First-principles data

formula & space group & case & method & remark & result & observed \\
\hline
BaSe3 & P-421m & +2.4% uniaxial strain along [100] & HSE06 & - & computed smallest valence-to-conduction band gap at the same k-point 1.892 eV & unstrained BaSe3 (P-421m): smallest direct gap = 1.7 eV (powder, optical absorption edge) \\
CdN2F2 & C2/m & - & PBE0 & - & computed bandgap 7.16 eV & - \\
TaNb3PN3 & Cm & - & LDA & - & D(E) averaged from about 0.4 eV below to about 0.4 eV above EF 0.137 states/eV per atom & - \\
Cu2GaBSe4 & I-4 & - & SevenNet-l3i5+D3(BJ) (machine-learned potential) & - & elastic constant C44 30.35 GPa; Poisson's ratio from the Hill-averaged bulk and shear moduli 0.344; polycrystalline P-wave velocity 4.239 km s⁻¹; transverse acoustic velocity vT in polycrystalline form 2.067 km s⁻¹; Debye characteristic temperature from elastic data 258.8 K & - \\
ordered CoAl0.75Ga0.25Ge & I4mm & - & r2SCAN & - & lowest q = 0 optical phonon frequency ν_opt (minus sign if imaginary) 123.0 cm⁻¹ & - \\
ZrTi2O6 & Cm & pressurized to 10 GPa & AK13 & - & mean clamped-ion dielectric constant 5.480; directionally averaged long-wavelength refractive index 2.341 & - \\
Zr2TaVN4 & P3m1 & - & MACE-MPA-0 (machine-learned potential) & without LO-TO splitting & top zone-centre optical mode 626 cm⁻¹ & - \\
ordered RhAsSe0.25S0.75 & R3 & - & r2SCAN & - & V/N 16.7 A^3/atom & - \\